Simulation summary

PBEsol predicts that Ge substituting for Al in Cu2GaAlO4 (space group P-3m1) (1 in 4) has a computed maximum gap around the Fermi energy of 0.670 eV and a computed energy gap between occupied and unoccupied states of 0.000 eV. In experiments on undoped CuAl0.5Ga0.5O2 (alloy, R-3m), the band gap is 2.84 eV (optical absorption).
WC gives Ti (space group P6/mmm) a D(E) averaged from about 0.4 eV below to about 0.4 eV above E_F of 1.127 states/eV per atom.
PBE gives Ti₂ZrPb₃O₉ (space group Pmm2) a unit cell dimension a of 3.947 Å and a cell length b of 11.75 Å.
PET-OMat-S (machine-learned potential) predicts that SrCuZnGe2 (space group I-4m2) has a volume per atom of 19.7 Å³/atom.